Calculated properties

We ran DFT (r2SCAN) on LiCaCuZn3 (space group P-6m2, no. 187) and found that its volume is 16.7 Å³/atom.
As measured, ZrSi (phase not stated) has a linear thermal expansion coefficient of 8.3 10⁻⁶/K. We ran PBEsol, quasi-harmonic to first order on beta-zirconium monosilicide (space group Cmcm, no. 63) and found that its αL (directional mean, 300 K, PBEsol) is 7.3 ppm/°C, its DFT-PBEsol average linear TEC in the range 300–1000 K is 8.0 ppm/°C and its average Grüneisen parameter at 300 K (PBEsol) is 1.54.
We ran r2SCAN+D4 on Bi2Sb2Si2Se3 (space group P-3m1, no. 164) and found that its volume is 28.8 Å³/atom.
When Pd3Be (space group Pnma) is calculated with DFT (r2SCAN), the magnetic moment is 0.00 μ_B/atom.
When uranyl metavanadate (space group C2/m, no. 12) is calculated with r2SCAN, of the electrons alone, at long wavelengths, the n_max − n_min is 0.428 and the index of refraction (n) is 2.535.
We ran r2SCAN+rVV10 on Zn2GaSbSe2 (space group P3m1, no. 156) and found that its Pekar factor 1/ε∞ − 1/ε_0 for hot-carrier cooling is 0.0291.
When K2Mo5ReS6 (space group Pm) is calculated with r2SCAN+rVV10, the calculated band gap is 0.00 eV.
When RhIr3Al4 (space group P4/mmm, no. 123) is calculated with DFT (r2SCAN), the volume is 13.3 Å³/atom.
When MgCdSn2P4 (space group I-4) is calculated with r2SCAN+rVV10 with independent particles and r2SCAN+rVV10's gap, where absorption reaches 1 per μm, the photon energy at α = 1 × 10⁴ cm⁻¹ is 1.45 eV.
We ran r2SCAN+D4 on bromine(I) chloride (space group P4122, no. 91) and found that its magnetic moment is 0.00 μ_B/atom.
When Hf2PS (space group P-6m2, no. 187) is calculated with DFT (PBEsol), the formation energy from the elements is -1.43 eV/atom.
When Yb2Pb (space group P63/mmc, no. 194) is calculated with PBEsol, quasi-harmonic to first order, the αL (directional mean, 300 K, PBEsol) is 19.9 ppm/°C, the average Grüneisen parameter at 300 K (PBEsol) is 1.61 and the (∂P/∂T)_V at 300 K from PBEsol is 2.41 MPa/K.
When SrIr2BP (space group I4mm) is calculated with r2SCAN+rVV10, the magnetic moment is 0.00 μ_B/atom.
We ran DFT (r2SCAN) on LiMgPdSn (space group F-43m, no. 216) and found that its magnetic moment is 0.00 μ_B/atom.
When KIrSe2 (space group R-3m, no. 166) is calculated with DFT (r2SCAN), the calculated density is 7.06 g/cc, the formation energy ΔEcp relative to the most competing phases is -12 meV/atom and the E_coh per atom is 4.03 eV/atom.
We ran DFT (r2SCAN) on KAgSb (space group P4/nmm) and found that its calculated density is 4.91 g/cc, its formation energy ΔEcp relative to the most competing phases is 98 meV/atom, its E_coh per atom is 2.38 eV/atom and its D(EF) is 0.66 per eV per atom.
When ScBC (space group P-6m2) is calculated with r2SCAN+rVV10, the calculated density is 4.22 g/cc, the E_coh per atom is 6.78 eV/atom and the D(EF) is 0.093 per eV per atom.
We ran DFT (PBEsol) on MgCoSi (space group P4/nmm, no. 129) and found that its resistivity ρ at 300 K is 12.2 μΩ-cm.
When IrTe2 (space group C2/m) is calculated with DFT (r2SCAN), the magnetic moment is 0.00 μ_B/atom.
When Sr2I3Br (space group Pmc21) is calculated with r2SCAN+rVV10, the volume is 40.1 Å³/atom.
When NdTbO3 (space group P3m1, no. 156) (compare: mixture) is calculated with LDA against the same mixture, the ΔE_LDA vs. competing-phase mixture is 11 meV/atom.
When CaBeAl3 (space group I4mm) is calculated with a learned potential, harmonic, on a structure that the potential relaxed and DFT didn't, the minimum optical mode frequency at Γ from a machine-learning force field (MLFF, imaginary modes negative) is 183 cm-1, the highest Γ-point phonon frequency without LO-TO splitting (machine-learning potential) is 526 cm-1, the lowest phonon frequency at cell-doubling wavevectors from a machine-learning potential (negative if imaginary) is 122 cm-1, the largest imaginary phonon frequency from a machine-learning potential (given as negative, 0 if none) is 0 cm-1, the maximum phonon frequency (machine-learning potential) is 526 cm-1 and the average phonon frequency from a machine-learning interatomic potential is 265 cm-1.
When TlAsTe2 (amorphous) is measured, the optical gap is 0.62 eV (300 K). We ran hybrid DFT (HSE06) on TlAsTe2 (space group R-3m, no. 166) and found that its calculated band gap is 0.50 eV.
Measurements on Rb2Cu2TiS4 (P42/mcm) find a volume of 22.95 Å³/atom (153 K, diffraction). When Rb2Cu2TiS4 (space group P42/mcm, no. 132) is calculated with DFT (r2SCAN), the volume is 23.1 Å³/atom.